Simulation summary

Compound  Space group  Functional  Result  experiment
BiZnO2Cl  P21/m  r²SCAN+rVV10  density 6.41 g/cm³; energy above competing phases 76 meV/atom; cohesive energy 3.74 eV/atom  -
zinc blende mercury selenide  -  PBE  volume 30.7 Å³ per atom  volume = 28.07 Å³/atom (diffraction)